## NbHf2C2N (space group P3m1)
MACE-MPA-0 (machine-learned potential) results
bulk modulus: 279 GPa

## AuIn4 (space group I4/mmm)
PBE results
bulk modulus: 40 GPa

## B4 zinc oxide
MACE-MPA-0+D3(BJ) (machine-learned potential) results
bulk modulus: 141 GPa
lab value: bulk modulus = 143.6 GPa (ultrasonics)

## Ga3AlAs4 (space group P3m1)
PBE results
bulk modulus: 62 GPa

## SbAgSn2Al2 (space group P-6m2)
PET-OMat-S (machine-learned potential) results
bulk modulus: 53 GPa

## InGaSc2N4 (space group P-42m)
SevenNet-l3i5+D3(BJ) (machine-learned potential) results
bulk modulus: 146 GPa

## Ga3PAsSb (space group Imm2)
PBEsol results
bulk modulus: 66 GPa

## Sn2SSe (space group R-3m)
PBE results
bulk modulus: 51 GPa

## Ga6PAs5 (space group P3m1)
PET-OMAD-S+D3(BJ) (machine-learned potential) results
bulk modulus: 72 GPa

## Zn4GeSiO8 (space group I-4)
MACE-MPA-0 (machine-learned potential) results
bulk modulus: 123 GPa

## alpha-mercury sulfide
PBEsol results
bulk modulus: 23 GPa
lab value: bulk modulus = 19.4 GPa (cinnabar, powder, compressibility data)

## 4H-SiC (space group P63mc), started as P63mc (form 1)
vdW-DF-cx results
bulk modulus: 218 GPa
lab value: bulk modulus = 220 GPa (4H, 300 K, adiabatic, from measured elastic constants)